Comparing methods with experiment: lattice constant a

### Ba5Bi3 (P63/mcm)
| source | value | notes |
|---|---|---|
| DFT-PBEsol | 10.17 Å | calculated |
| DFT-r2SCAN | 10.27 Å | calculated |
| lab | 10.13 Å | Mn5Si3 type, X-ray diffraction |

### UBi (Fm-3m)
| source | value | notes |
|---|---|---|
| DFT-PBEsol | 6.242 Å | calculated |
| lab | 6.36 Å | NaCl type, x-ray diffraction |
| lab | 6.4 Å | NaCl type, x-ray diffraction |
| lab | 6.364 Å | 300 K |
| lab | 6.363 Å | NaCl type |

### Co4Hf4Si7 (I4/mmm)
| source | value | notes |
|---|---|---|
| DFT-PBEsol | 12.74 Å | calculated |
| DFT-PBE | 12.86 Å | calculated |
| lab | 12.73 Å | Co4Zr4Ge7 type |

### Ti4Nb3Al9 (P4/mmm)
| source | value | notes |
|---|---|---|
| DFT-PBEsol | 5.599 Å | calculated |
| DFT-r2SCAN | 5.617 Å | calculated |
| lab | 5.607 Å | X-ray diffraction |

### Sr5Si3 (I4/mcm)
| source | value | notes |
|---|---|---|
| DFT-PBEsol | 7.97 Å | calculated |
| DFT-PBE | 8.069 Å | calculated |
| lab | 8.089 Å | 298 K, diffraction |

### Sc6FeTe2 (P-62m)
| source | value | notes |
|---|---|---|
| DFT-PBEsol | 7.62 Å | calculated |
| lab | 7.665 Å | polycrystal, 1.5 K, neutron diffraction |
| lab | 7.683 Å | polycrystal, 295 K, powder X-ray diffraction |

### cubic ZrO2
| source | value | notes |
|---|---|---|
| DFT-PBE | 5.117 Å | calculated |
| DFT-r2SCAN | 5.089 Å | calculated |
| DFT-HSE06 | 5.07 Å | calculated |
| r2SCANh | 5.077 Å | calculated |
| PBE0 | 5.071 Å | calculated |
| lab | 5.09 Å | fluorite, 298 K |
| lab | 5.11 Å | cubic |
| lab | 5.07 Å | fluorite |
| lab | 5.1 Å | fluorite |

### Rb2LiYCl6 (Fm-3m)
| source | value | notes |
|---|---|---|
| DFT-HSE06 | 10.4 Å | calculated |
| lab | 10.344 Å | elpasolite (cubic K2NaAlF6 type), powder X-ray diffraction |